DFT results

Ba₂UCoO₆ (#225) / HISS / largest on-site spin moment 2.650 Bohr magnetons
IrNi₅Cu₂ (#71) / DFT-LDA (remark: doubtful: the smearing may have much effect on the result) / largest on-site spin moment 0.003 Bohr magnetons
GdF₃ (#62), (100) surface plane, slab thickness = 9.8 Å / HSE / largest on-site spin moment 6.846 Bohr magnetons
FrCrSe₂ (#166), (112̄0) surface plane, slab thickness = 3.9 Å / HISS / largest on-site spin moment 3.225 Bohr magnetons
Rb2CdNiF6 (Fm-3m) / r2SCAN+rVV10 (remark: not the ground state) / largest on-site spin moment 1.751 Bohr magnetons
Li₄MoO₅ (#2), bromine dopant on an oxygen site (site 2 of 5), substituted fraction x = 1/20 / HSE (remark: doubtful: differences from other cells or methods may come from unequal k-meshes, smearings or other settings) / largest on-site spin moment 0.551 Bohr magnetons
monoclinic FeAsO₄ / HSE (remark: not the ground state) / largest on-site spin moment 4.098 Bohr magnetons; vs experimental value: ordered moment = 4.01 μB (for Fe, 4.2 K, time-of-flight neutron powder diffraction)
pyrite-type PbO2 (Pa-3), Sc substituting for Pb, 1 in 8 / r²SCAN / largest on-site spin moment 0.122 Bohr magnetons
Mn₂CoO₆, neutral cobalt-on-manganese antisite in a sheet, 27-atom supercell / r²SCAN (remark: not the ground state) / largest on-site spin moment 2.700 Bohr magnetons
HfTi₂Pt₄Sb₄ (#121), niobium dopant on a titanium site, substituted fraction x = 1/8 / HSE / largest on-site spin moment 0.670 Bohr magnetons
Cu₃GeO₄, thin (010)-oriented layer, thickness: approx. 11 Å, indexing: ordered cell, substitution: Se for outermost O / HSE12s / largest on-site spin moment 0.512 Bohr magnetons
wolframite-type NiWO₄ / AK13 (remark: not the ground state) / largest on-site spin moment 1.666 Bohr magnetons; vs experimental value: ordered moment = 2.25 μB (for Ni, by neutron diffraction, on a single crystal)
AgNiO₂ (#15) / HSE12 / largest on-site spin moment 1.000 Bohr magnetons; vs experimental value: AgNiO2 (2H delafossite, charge-ordered tripled cell, P6322): ordered moment = 1.552 μB (for Ni, 4 K, neutron powder diffraction)
LiSrCrF6 (P312) / r²SCAN / largest on-site spin moment 2.849 Bohr magnetons
GdNbO4 (C2/c), (010) surface, 5.5 Å film / GGA-PBEsol / largest on-site spin moment 6.830 Bohr magnetons
CaNi4O8 (R-3m), P substituting for O (site 2 of 2), 12.5% P / GGA-PBEsol (remark: doubtful: the cells may differ in a second way, such as a distortion that only some of them made, so their differences needn't come from the stated change) / largest on-site spin moment 0.437 Bohr magnetons